Simulation summary

- scandium lead niobium oxide (ScPb2NbO6) (space group #38), +2% biaxial strain in the (100) plane: DFT (PBE) longest Pb–X distance (X = first-shell neighbor) 2.454 angstrom, out-of-plane strain ε_⊥ for the (100) orientation -1.323 %
- LaPb2TaO6 (space group R-3), +2.4% shear strain between [11-20] and [0001]: DFT (PBE) mean nearest-neighbour distance 2.167 angstrom, minimum distance from Ta to its nearest neighbors 2.011 angstrom, longest Ta–X distance (X = first-shell neighbor) 2.027 angstrom
- hafnium vanadium carbide (Hf2VC3) (space group #11): PET-OMat-S (machine-learned potential) cell volume per atom 11.3 Å³ per atom
- CsKClI (space group #123): DFT (PBEsol) cell volume per atom 45.3 Å³ per atom
- boric oxide (B2O3) (space group #167), +2% biaxial strain in the (0001) plane: DFT-LDA calculated minimum direct band gap 4.473 eV
- L10 iron platinum, at 20 GPa: DFT-LDA total magnetic moment per atom 1.51 μB/atom [measured: FePt (P4/mmm) at ambient pressure: net moment = 1.7 μB/atom]
- V2CO (space group #166), at 3 GPa: DFT (PBEsol) lattice parameter a 2.915 angstrom, unit-cell parameter c 14.53 angstrom, density ρ 6.052 g/cc, mean nearest-neighbour distance 2.026 angstrom, minimum distance from V to its nearest neighbors 1.974 angstrom, longest V–X distance (X = first-shell neighbor) 2.183 angstrom
- MgZn2O3 (space group C2): DFT (PBE) ΔE_f -1.88 eV/atom
- W2MoS6O3 (space group Cmmm), at 1 GPa: DFT (PBEsol) longest O–X distance (X = first-shell neighbor) 1.881 angstrom, volume strain ε_V -1.010 %
- ordered In0.5Al0.5Sb (space group #156), +1% biaxial strain in the (0001) plane, other dimensions held: PET-OMAD-S+D3(BJ) (machine-learned potential) minimum optical phonon frequency ω_min at the Γ point (imaginary modes negative) 37.37 cm-1
- TaVO4 (space group P21/c): DFT (PBEsol) density ρ 7.512 g/cc, mean nearest-neighbour distance 1.982 angstrom, lattice parameter a 5.540 angstrom, b-axis length 4.702 angstrom, unit-cell parameter c 5.558 angstrom, β angle of the conventional unit cell 115.4 deg
- strontium lead zirconium oxide (SrPbZr2O6) (space group #123): SevenNet-l3i5 (machine-learned potential) ΔE_f -2.78 eV/atom